Computed values

## tetragonal Mn$_{2}$CoNi (space group #123)
DFT-PBEsol results
net spin moment: 2.17 Bohr magnetons per atom

## rhombohedral BaTi$_{2}$HfO$_{6}$ (space group #146)
DFT-PBE results
remark: doubtful
net spin moment: 0.20 Bohr magnetons per atom

## trigonal VPtSSe$_{3}$ (space group #156), [1$\bar{1}$00]–[0001] shear strain: +4.5%
DFT-PBEsol results
net spin moment: 0.21 Bohr magnetons per atom

## CaIrO3 (space group Cmcm), +1.6% biaxial strain in the (001) plane, other dimensions held
DFT-PBE results
net spin moment: 0.00 Bohr magnetons per atom
measured: unstrained CaIrO3 (Cmcm): saturation moment per atom 0.008 μB (polycrystal, 5 K, SQUID magnetometry)

## cubic SrCaFeTaO$_{6}$ (space group #216)
DFT-PBEsol results
net spin moment: 0.45 Bohr magnetons per atom

## hexagonal CaMnS$_{3}$ (space group #186)
DFT-r2SCAN results
net spin moment: 0.60 Bohr magnetons per atom

## hexagonal Fe$_{6}$SnAs (space group #187), -3% (0001) biaxial strain
SCAN results
net spin moment: 1.93 Bohr magnetons per atom

## tetragonal SrBi$_{2}$TiO$_{6}$ (space group #123)
WC results
net spin moment: 0.19 Bohr magnetons per atom

## orthorhombic RbFe$_{2}$S$_{3}$ (space group #63), uniaxial strain ∥ [100]: -0.8%
DFT-PBE results
net spin moment: 0.15 Bohr magnetons per atom

## rhombohedral MnCoPt$_{4}$Al$_{2}$ (space group #166)
DFT-PBE results
net spin moment: 0.73 Bohr magnetons per atom

## cubic Ti$_{3}$CrN$_{4}$ (space group #221)
DFT-r2SCAN results
net spin moment: 0.32 Bohr magnetons per atom

## cubic Ni$_{20}$B$_{6}$Sn$_{3}$ (space group #225), +3% [111] uniaxial strain, lateral dimensions fixed
DFT-PBEsol results
remark: doubtful
net spin moment: 0.00 Bohr magnetons per atom

## tetragonal perovskite monostrontium ruthenate (space group #140), +3.6% [100] uniaxial strain, lateral dimensions fixed
DFT-PBEsol results
net spin moment: 0.33 Bohr magnetons per atom
measured: unstrained SrRuO3 (GdFeO3-type orthorhombic perovskite, Pnma): saturation moment per atom 0.32 μB (approximate)

## tetragonal NdAuOS (space group #129)
DFT-PBEsol results
net spin moment: 0.75 Bohr magnetons per atom

## Mn7PbO12 (space group Im-3)
PBE+U results
net spin moment: 1.35 Bohr magnetons per atom

## LuVIn (space group Fmm2), -0.75% biaxial strain in the (010) plane
DFT-PBEsol results
net spin moment: 0.00 Bohr magnetons per atom

## hexagonal manganese diboride (space group #191), -2.4% (11$\bar{2}$0) biaxial strain
AM05 results
remark: not the ground state
net spin moment: 0.57 Bohr magnetons per atom
measured: unstrained MnB2 (P6/mmm): saturation moment per atom 0.19 μB (per Mn atom, corrected for Mn3B4 impurity)

## tetragonal Mn$_{6}$RuPtN$_{2}$ (space group #123), +1% (110) biaxial strain
DFT-PBE results
remark: doubtful
net spin moment: 1.21 Bohr magnetons per atom

## Fe2IrNi (space group P4/mmm)
DFT-PBE results
remark: doubtful
net spin moment: 1.85 Bohr magnetons per atom

## rhombohedral Ti$_{3}$VO$_{6}$ (space group #146), uniaxial strain ∥ [11$\bar{2}$0]: +2.25%
DFT-PBEsol results
net spin moment: 0.10 Bohr magnetons per atom

## orthorhombic V$_{2}$S$_{3}$Te (space group #44)
DFT (LDA) results
net spin moment: 0.00 Bohr magnetons per atom

## monoclinic Na$_{4}$TiCrO$_{6}$ (space group #15)
PBE+U results
net spin moment: 0.17 Bohr magnetons per atom

## LiCrS2 (space group P-3m1), on the lattice of LiTiS2
DFT-PBE results
net spin moment: 0.75 Bohr magnetons per atom

## tetragonal chromium(III) nitride (space group #139), ε$_{biax}$ = +2.4% in the (001) plane, all other strains zero
DFT-PBEsol results
net spin moment: 0.00 Bohr magnetons per atom